DFT results

LaAl2Ge2 in No. 164 by r2SCAN+rVV10 → average volume per atom 22.3 Å³ per atom; vs measured: volume = 22.43 Å³/atom (diffraction)
BaCdTiSe4 in I-4, start: r²SCAN by G₀W₀@r2SCAN → smallest direct quasiparticle gap from G0W0 on top of r2SCAN 2.14 eV, difference between the direct and fundamental band gaps (G0W0 from r2SCAN) 0.00 eV
thallium arsenic selenide (Tl3AsSe3) in No. 160 by DD-r2SCANH with spin-orbit coupling → lowest direct band-to-band transition energy minus band gap in DD-r2SCANH 0.00 eV
Pb2SbTe in P4/nmm by r²SCAN → average volume per atom 33.3 Å³ per atom
BaMg4Pt in No. 63 by r2SCAN+rVV10 → net spin moment 0.00 Bohr magnetons per atom
Y3Pd2 in R-3 by r²SCAN → net spin moment 0.00 Bohr magnetons per atom
Ba2Cd2SbAs2 in No. 12 by r2SCAN+rVV10 → effective mass of electrons 0.26 m_e
Hf2CP in No. 194 by r²SCAN → ΔH_f -1.24 eV per atom
MnGe3Se4 in R3m by r2SCAN+rVV10 → ferromagnetic stabilization energy relative to the lowest competing magnetic order -64 meV per magnetic atom
Ba3Pd2Bi2S in No. 166 by r²SCAN → intermediate-to-minimum plasma frequency ratio 13.8
vanadia (V2O5) in No. 12, temperature: 300 by Boltzmann equation in PET-OMat, on a structure that the potential relaxed and DFT didn't → phonon mean free path at 50% cumulative lattice thermal conductivity at 300 K (BTE, machine-learning potential) 5.4 nm
AgIr2S4 in No. 10 by r2SCAN, for the best-conducting or the mean polarisation → lowest plasmon energy ħω_p (highest-conductivity or averaged polarization) 1.08 eV